Calculated properties

Calculations on BiSbSeTe$_2$ [R3m, No. 160] with DFT-HSE06 (remark: doubtful: the step to a band edge, which was taken from another method's bands, may not hold here) yield a calculated band gap of 0.20 eV. Experimentally, bulk CdI2 (phase not stated) has a band gap of 3.5 eV. With HSE06+D3(BJ), we obtain for a two-dimensional crystal of CdI$_2$ [R3m, No. 160] (1L) a calculated band gap of 3.43 eV. Measurements on bulk RuTi (B2, Pm-3m) find a band gap of 0 eV (a metal, no gap). Calculations on the B2 RuTi(110) surface (6.5 Å thick) with r2SCAN+rVV10 yield a calculated band gap of 0.00 eV. In the lab, bulk Cu (Fm-3m) shows a band gap of 0 eV (a metal, no gap). With DFT (LDA), we obtain for the hcp Cu(10$\bar{1}$0) surface [P6$_3$/mmc, No. 194] (6.6 Å thick) a calculated band gap of 0.00 eV. Calculations on the RuMoGe$_2$(100) surface [P2$_1$, No. 4] (9.8 Å thick) with DFT-r2SCAN yield a calculated band gap of 0.00 eV. With DFT-HSE06, we obtain for Zn$_2$CdMgO$_4$ [Pm, No. 6] a calculated band gap of 2.42 eV. Calculations on WSTe [R3m, No. 160] with DFT (LDA) yield a calculated band gap of 0.46 eV. With DFT (LDA), we obtain for a two-dimensional crystal of SnVS$_4$ a calculated band gap of 0.00 eV. When GaS (phase not stated) is measured, the band gap is 2.5 eV (indirect, bulk). With HSE06@PBE, we obtain for GaS [P63mc] a calculated band gap of 2.32 eV. With DFT-r2SCAN, we obtain for TaTiO$_4$ [P2$_1$/c, No. 14] a calculated band gap of 0.00 eV. As measured, PbF2 (Fm-3m) has a band gap of 5.84 eV (298 K, reflectance). With DFT-HSE06, we obtain for beta-PbF$_2$ a calculated band gap of 5.79 eV. With RPBE, we obtain for a two-dimensional crystal of SnGeSeTe [Pm, No. 6] (1L) a calculated band gap of 0.59 eV. With GW (G0W0 from PBE), we obtain for Rb3Au3Sb2 [R-3m] a calculated band gap of 1.50 eV. With PBE+D3(BJ), we obtain for a two-dimensional crystal of SnGeBi$_2$Sb$_2$Se$_8$ a calculated band gap of 0.00 eV. With DFT-PBEsol, we obtain for the L11 AgPt(11$\bar{2}$0) surface (6.9 Å thick) a calculated band gap of 0.00 eV. Calculations on the Al$_2$GeSiO$_7$(010) surface [Cm, No. 8] (3.9 Å thick) with PBE0@PBE yield a calculated band gap of 3.76 eV.